DFT results

NiFeP in Pnma by DFT (r2SCAN) -> volume per atom 11.1 Å^3/atom
V2CuPbO8 in C2/m by r²SCAN+U -> maximum local magnetic moment 0.70 μ_B, magnetic polarization J 0.00 T, energy advantage of parallel spin alignment over the best alternative arrangement -4 meV per magnetic atom
Ir7Ta in P-6m2 by DFT (r2SCAN) -> formation energy per atom -0.34 eV/atom
ordered In0.8Ga0.2As in R3m by r²SCAN+rVV10 -> theoretical VBM–CBM gap 0.06 eV [experiment: In0.8Ga0.2As (alloy, zinc blende, F-43m): band gap = 0.55 eV (film, 77 K, photoluminescence)]
InY3As2Te2 in R3m by DFT (r2SCAN) -> volume per atom 29.3 Å^3/atom
SrNi7Al8 in R-3m by DFT (r2SCAN) -> volume per atom 14.2 Å^3/atom
Ac2SbN in P21/m by DFT (r2SCAN) -> magnetic moment 0.00 μB/atom
RuCoSiP in Pmn2_1, (120) facet, no spin by DFT (r2SCAN) -> workfunction 4.94 eV
Cs2NiAl4Si2 in P-3m1 by r²SCAN+rVV10 -> elongation of the Wulff shape 1, equilibrium morphology flatness 3.5, Wulff area ratio A_{hkl}/A_total for the dominant form 64 %, area-weighted mean surface energy from the Wulff construction 0.31 J/m^2, formation energy ΔE_f for a 5 nm crystallite -0.066 eV/atom, Wulff shape sphericity Ψ 0.69
LaNaTe2 in R-3m by r²SCAN+rVV10 -> formation energy per atom -1.65 eV/atom
MnV2Se3 in P63/mmc, neutral Mn vacancy, Mn-rich by DFT (r2SCAN) -> formation enthalpy 1.22 eV
monoclinic WO2 in P2_1/c by r²SCAN+U -> B_0 243 GPa